Computed values

With HSE06, we obtain for ZnAlPS (R3m, No. 160) a calculated minimum direct band gap of 3.08 eV. With r2SCAN+rVV10, we obtain for IrReAs2Te2 (P21) a calculated minimum direct band gap of 1.00 eV. Calculations on CdIBr (P3m1, No. 156) with HSE06 yield a calculated minimum direct band gap of 3.20 eV. Calculations on NaGaBr3 (R-3, No. 148) with r2SCAN yield a calculated minimum direct band gap of 3.47 eV. With HSE06, we obtain for Li2UO4 (C2/m) a calculated minimum direct band gap of 3.95 eV. With HSE06, we obtain for delafossite AgLuO2 a calculated minimum direct band gap of 4.34 eV. Calculations on Li2TiN2 (I-42d, No. 122) with HSE06 yield a calculated minimum direct band gap of 4.02 eV. With HSE06, we obtain for K2Lu2HfO6 (C2/m, No. 12) a calculated minimum direct band gap of 5.89 eV. With HSE06, we obtain for NaHoTi2O6 (Pmc2_1, No. 26) (remark: 4f levels left out) a calculated minimum direct band gap of 4.59 eV. Calculations on rhombohedral LaAlO3 with HSE06 yield a calculated minimum direct band gap of 5.52 eV, a density of 6.55 g cm⁻³ and a formation energy with respect to competing phases of -44 meV/atom. Measurements on it find a band gap of 5.6 eV (single crystal, optical measurement) and a density of 6.51 g/cm³ (pseudocubic perovskite, single crystal, 298 K). With HSE06, we obtain for ordered GeI0.5Cl3.5 (Cm, No. 8) a calculated minimum direct band gap of 3.93 eV. Calculations on KBiS2 (R-3m) with HSE06 yield a calculated minimum direct band gap of 2.46 eV. Measurements on KBiS2 (alloy, Fm-3m) find a band gap of 1.23 eV (diffuse reflectance).